Simulation summary

Compound  Space group  experimental value  Theory  Volume [Å³ per atom]
TaNi2Ga  Fm-3m  volume = 13.05 Å³/atom (diffraction)  DFT (LDA)  12.5
tetragonal YCuTe<sub>2</sub>  I-42d  -  r²SCAN+SOC  33.2
orthorhombic AuBa<sub>2</sub>O<sub>3</sub>  Immm  -  GAM  19.6
trigonal Ga<sub>2</sub>C  P-3m1  -  DFT (r2SCAN)  12.9